First-principles data

compound & space group & system & functional & remark & result & expt. \\
\hline
FeInIrS$_5$ & C2/m & - & r²SCAN+rVV10 & - & V/N 17 Å³/atom & - \\
Pd$_8$Si & Pmmn & - & r2SCAN & - & D$_{calc}$ 10.76 g/cm^3; energy above the convex hull of competing phases 50 meV/atom; cohesive energy (E$_{coh}$) 4.39 eV atom⁻¹; density of states at the Fermi level 0.68 per eV per atom & - \\
AgBiTe$_2$ & Fd-3m & no spin & r²SCAN+rVV10 & - & V/N 29 Å³/atom & AgBiTe2 (P-3m1): volume = 29.89 Å³/atom (diffraction) \\
MnZrSe$_3$ & R-3 & - & r²SCAN+rVV10 & - & formation energy per atom -1.3 eV atom⁻¹ & - \\
Sr$_2$AlGeRu$_2$O$_{10}$ & Pc & - & r²SCAN+U & - & bulk modulus K 124 GPa & - \\
YFeScCrN$_4$ & C2/m & - & r2SCAN & - & formation energy per atom -1.3 eV atom⁻¹ & - \\
Cs$_2$Se$_2$O$_7$(11-1) surface & P2$_1$ & - & r2SCAN & perhaps lowered by a distortion & surface energy σ 0.2 J m-2 & - \\
LiFeP$_2$O$_7$ & Aem2 & - & r²SCAN+U & - & maximum local magnetic moment 3.64 μ_B; μ_0M_s 0.00 T; min(E$_{non}$-FM) − E$_{FM}$ -215 meV per magnetic atom & LiFeP2O7 (P21): ordered moment = 4.6 μB (for Fe, at 1.5 K) \\